How well do first-principles methods describe monoclinic As2Se3?

Formation energy
- experiment: -85.9 kJ/mol, or -0.178 eV per atom (formation enthalpy, at 298 K, by fluorine combustion calorimetry)
- calculated, r2SCAN+D4: -0.138 eV/atom
- calculated, DFT (r2SCAN): -0.141 eV/atom
- calculated, r2SCAN+rVV10: -0.137 eV/atom
- calculated, r2SCAN+D3(BJ): -0.134 eV/atom
- calculated, the RPA on formation and cohesion (on r2SCAN's orbitals): -0.15 eV/atom
- calculated, PBE+D3(BJ): -0.09 eV/atom

Band gap
- experiment: 2.0 eV (optical gap, monoclinic, single crystal, 10 K, direct-transition fit to absorption edge)
- calculated, GW (G0W0@r2SCAN): 2.20 eV
- calculated, an optimally tuned hybrid with spin-orbit coupling: 2.12 eV
- calculated, PBE+D3: 1.28 eV
- calculated, G0W0 with spin-orbit coupling: 2.17 eV
- calculated, RPBE+D3: 1.34 eV
- calculated, HISS: 2.30 eV
- calculated, r2SCAN+D4: 1.58 eV
- calculated, DFT (LDA): 1.15 eV
- calculated, DFT (r2SCAN): 1.75 eV
- calculated, r2SCAN+rVV10: 1.50 eV
- calculated, HSE06+D3(BJ): 1.75 eV
- calculated, TASK: 1.98 eV
- calculated, HSE12: 2.32 eV
- calculated, hybrid DFT (HSE06): 2.00 eV

Volume
- experiment: 25.62 Å³/atom (diffraction)
- experiment: 25.93 Å³/atom (diffraction)
- calculated, rVV10: 26.67 Å³/atom
- calculated, r2SCAN+D3(BJ): 26.17 Å³/atom
- calculated, DFT (r2SCAN): 28.23 Å³/atom
- calculated, PBE+D3(BJ): 24.14 Å³/atom
- calculated, HSE06+D3(BJ): 23.76 Å³/atom
- calculated, r2SCAN+rVV10: 26.15 Å³/atom
- calculated, r2SCAN+D4: 26.58 Å³/atom

Density
- experiment: 4.85 g/cm³ (monoclinic, single crystal, 293 K)
- calculated, r2SCAN+rVV10: 4.91 g/cm³
- calculated, r2SCAN+D4: 4.83 g/cm³
- calculated, r2SCAN+D3(BJ): 4.908 g/cm³
- calculated, DFT (r2SCAN): 4.55 g/cm³